Computed values

| compound | space group | case | lab value | functional | volume per atom [Å³/atom] |
|---|---|---|---|---|---|
| MoZrO₅ | Pm, monoclinic | biaxially strained by -1% in the (010) plane | - | PBE | 14 |
| LaOCl | P4/nmm, tetragonal | - | volume = 19.47 Å³/atom (293 K, diffraction) | AM05 | 19 |